{"compound": "Nb3IrPd2", "space_group": "P4/mmm", "method": "HSE06 hybrid DFT", "computed band gap [eV]": 0.00}
{"compound": "BaSrAsBr", "space_group": "R3m", "method": "LAK", "computed band gap [eV]": 1.89}
{"compound": "NaCuSe", "space_group": "P63/mmc", "method": "HSE12", "computed band gap [eV]": 1.50}
{"compound": "TiRhAs", "space_group": "F-43m", "method": "SCAN", "computed band gap [eV]": 1.11}
{"compound": "GaPTe3Se", "space_group": "P1", "method": "HSE06 hybrid DFT", "computed band gap [eV]": 1.15}
{"compound": "GaAl2N3", "space_group": "I-4m2", "system": "pressurized to 3 GPa", "method": "HSE06 hybrid DFT", "computed band gap [eV]": 4.49, "lab value": "GaAl2N3 (alloy, P63mc): band gap = 4.87 eV (film, optical transmittance and reflectance)"}
{"compound": "Zn5S3SeTe", "space_group": "R3m", "system": "(10-10)-plane biaxial strain: -1.5%", "method": "DFT-LDA", "computed band gap [eV]": 0.15}
{"compound": "Li5PS", "space_group": "P4/mmm", "method": "HSE06 hybrid DFT", "computed band gap [eV]": 2.15}
{"compound": "Mg2Cd4TeSSe4", "space_group": "C2/m", "method": "HSE06 hybrid DFT", "computed band gap [eV]": 0.33}
{"compound": "GaAlB2N4", "space_group": "R3m", "system": "(0001)-plane biaxial strain: +0.5%", "method": "DSH", "computed band gap [eV]": 4.86}
{"compound": "AgTlInAlF6", "space_group": "F-43m", "method": "LAK", "computed band gap [eV]": 3.38}
{"compound": "Nb2VCu2", "space_group": "Fmmm", "method": "r2SCAN meta-GGA", "computed band gap [eV]": 0.00}